At the BLYP level, cubic HgCr2Se4 (Fd-3m, cubic) shows a calculated bandgap of 0.00 eV. Measurements on it find an optical gap of 0.84 eV (spinel, 298 K). According to vdW-DF2, hexagonal Ti5Si3 has a cell parameter a of 7.563 Å and a lattice parameter c of 5.216 Å. Experiment gives it a = 7.465 Å (hexagonal). At the r2SCANh level, rhombohedral Ba3V2O8 (R-3m, rhombohedral) shows a cell volume per atom of 15.8 Å³/atom. Experimentally, it has a volume of 15.70 Å³/atom (diffraction). At the HSEsol level, CaWO4 (I41/a) shows a single-crystal elastic constant C33 of 137 GPa, a single-crystal elastic constant C44 of 32.0 GPa and a single-crystal elastic constant C66 of 38.5 GPa. In experiments on it, the C33 is 130.18 GPa (single crystal), the C44 is 33.609 GPa (single crystal) and the C66 is 45.1 GPa (at 300 K).